First-principles data

formula & symmetry & system & functional & remark & result & experiment \\
\hline
SnGeSi14 & P-42m & - & DFT (PBE) & - & lattice parameter a 5.560 angstrom; unit-cell edge length c 11.09 angstrom & - \\
CaAl$_2$Si$_2$ & P$\bar{3}$m1 & neutral point defect $\mathrm{V_{Ca}}$, +1% biaxial strain in the (0001) plane, 30-atom supercell & DFT-LDA & - & N(E) within ~0.4 eV of E$_F$ 0.256 states/eV per atom & - \\
Bi2Sb2SeTe2S3 & - & Si substituting for Sb (3-fold site) in a sheet, 25% Si & DFT (PBE) & - & separation of the outermost nuclei along the surface normal 7.289 angstrom; average distance from the dopant site to its nearest neighbor 2.195 angstrom; ΔA$_{atom}$/A$_{atom}$ -1.098 % & - \\
LaGdO$_3$ & P3m1 & neutral point defect $\mathrm{La_{Gd}}$, +1% biaxial strain in the (0001) plane, 30-atom supercell & DFT (PBE) & - & average outward breathing displacement of the defect's nearest neighbours 0.058 angstrom; maximum atomic displacement in the host lattice 0.064 angstrom & - \\
cubic SrTiO3 & Pm-3m & - & PET-MAD-S 1.6+D3(BJ) (machine-learned potential) & - & atomic volume 12 Å^3/atom & volume = 11.91 Å³/atom (diffraction) \\
ordered W$_{0.5}$Mo$_{0.5}$Se$_2$ & Pmmn & 2D slab, 1L nanosheet & HSE06 hybrid DFT & - & VBM depth below vacuum 5.6 eV & - \\
wurtzite HgTe & - & (10$\bar{1}$0) facet, slab thickness = 12.0 Å & HSE06 hybrid DFT & - & calculated energy gap 1.0 eV & bulk HgTe (F-43m): band gap = 0 eV (a semimetal, at an unstated temperature) \\
Na2TaNbO6 & R3 & - & DFT (PBEsol) & doubtful & harmonic mean of the directional hole effective masses 4.643 m_e & - \\
MnSeO$_3$ & Pnma & - & DFT (PBEsol) & not the ground state & atomic volume 12 Å^3/atom & volume = 12.33 Å³/atom (diffraction) \\
pyrite-type RuO$_2$ & - & neutral point defect $\mathrm{V_{Ru}}$, 24-site supercell, μ_O at the O-rich limit & DFT (PBE) & doubtful: it includes the strain energy of another functional's geometry & formation energy 0.9 eV & - \\
ordered GaP$_{0.6}$As$_{0.4}$ & R3m & (11$\bar{2}$0) facet, slab thickness = 5.9 Å & DFT-LDA & doubtful: it includes the strain energy of another functional's geometry & surface energy per unit area 0.9 J m-2 & - \\
α-Ga$_2$O$_3$ & - & - & GLLB-SC & - & calculated energy gap 4.9 eV & band gap = 5.1 eV (α, corundum) \\
CdZn$_2$Te$_3$ & I$\bar{4}$m2 & (100) facet, slab thickness = 6.6 Å & HSE06@PBE & - & E$_{vac}$ − E$_{CBM}$ 3.4 eV & - \\
ordered Hf$_{0.5}$Zr$_{0.5}$C & P4/mmm & - & WC & - & N(E) within ~0.4 eV of E$_F$ 0.150 states/eV per atom & - \\
ordered CdSe$_{0.4}$Te$_{0.6}$ & Cm & neutral point defect $\mathrm{Cd_{Te}}$ (site 3 of 3), 30-atom cell, chemical potentials of the pure elements & DFT (PBE) & - & formation energy 2.7 eV & - \\
Al$_2$In$_4$As$_5$P & P1 & - & PBEsol+D3 & doubtful: it includes the strain energy of another functional's geometry & alloy formation enthalpy from the Cm parent compounds In$_6$As$_5$P and Al$_6$As$_5$P -0.292 meV atom⁻¹ & - \\
ordered Mg$_{0.5}$Hg$_{0.5}$F$_2$ & Cmmm & neutral point defect $\mathrm{Li_{i}}$, -0.8% biaxial strain in the (100) plane ({110} in the parent tetragonal cell), 24-atom supercell & DFT (PBE) & - & maximum atomic displacement in the host lattice 0.426 angstrom & - \\
TiMo & Cmmm & (010) surface, 7.0 Å film & DFT (PBE) & - & average nearest-neighbour interatomic distance 2.679 angstrom; distance between the top and bottom atomic planes of the slab 4.665 angstrom; shortest interatomic distance 2.676 angstrom & - \\
BiSb$_3$Se$_3$Te$_3$ & Cm & neutral point defect $\mathrm{Sb_{Se}}$ (next to 3 Bi and 3 Sb), 30-atom cell, chemical potentials of the pure elements & PBEsol+D3(BJ) & doubtful: it includes the strain energy of another functional's geometry & formation energy 1.3 eV & - \\
Ag$_3$Cu$_2$AuIn$_2$ & Pmm2 & - & PW91 & - & calculated energy gap 0.0 eV & - \\
TaWS$_2$Se$_2$ & P3m1 & point defect $\mathrm{Sb_{Ta}}$, 1/4 substitution & rev-vdW-DF2 & - & N(E) within ~0.4 eV of E$_F$ 0.241 states/eV per atom & - \\
WN & P3m1 & - & r2SCAN meta-GGA & - & N(E) within ~0.4 eV of E$_F$ 0.632 states/eV per atom & - \\
NiRu & R-3m & (11-20) surface, 6.6 Å film & DFT (PBE) & - & average nearest-neighbour interatomic distance 2.486 angstrom; distance between the top and bottom atomic planes of the slab 4.990 angstrom; shortest interatomic distance 2.457 angstrom & - \\
InAl2P3 & P3m1 & - & r2SCAN meta-GGA & doubtful: it includes the strain energy of another functional's geometry & formation energy per atom -0.6 eV atom⁻¹ & - \\
beta-AlGaO$_3$ & - & (100) facet, slab thickness = 11.8 Å & HSE06@PBE & - & VBM depth below vacuum 8.2 eV & - \\
CuGaSSe & Cc & - & DFT (PBEsol) & - & minimum optical phonon frequency ω$_{min}$ at the Γ point (imaginary modes negative) 71.71 cm-1 & - \\
SnGeBi$_4$Te$_8$ & C2/m & 2D slab, 1L nanosheet & DFT-LDA & - & E$_{vac}$ − E$_{CBM}$ 4.6 eV & - \\
TiSiO4 & F-43m & In substituting for Ti, 1 in 4 & DFT (PBEsol) & - & cell spin magnetic moment 0.999 Bohr magnetons; maximum local spin moment 0.103 Bohr magnetons & - \\
low cristobalite (SiO$_2$) & - & (001) facet, slab thickness = 8.9 Å & HSE06 hybrid DFT & - & VBM depth below vacuum 9.4 eV & SiO2 (amorphous): ionisation energy = 9.4 eV \\
Nb$_2$CN & P$\bar{6}$m2 & - & r2SCAN meta-GGA & - & N(E) within ~0.4 eV of E$_F$ 0.478 states/eV per atom & - \\
ordered Ge$_{0.875}$Si$_{0.125}$ & P3m1 & - & r2SCAN meta-GGA & - & lattice parameter a 3.980 angstrom; unit-cell edge length c 13.07 angstrom & - \\
VTaC$_2$ & R$\bar{3}$m & neutral point defect $\mathrm{Va_{V}}$, periodic cell with 28 atoms & DFT (PBE) & - & average outward breathing displacement of the defect's nearest neighbours 0.047 angstrom; maximum atomic displacement in the host lattice 0.097 angstrom & - \\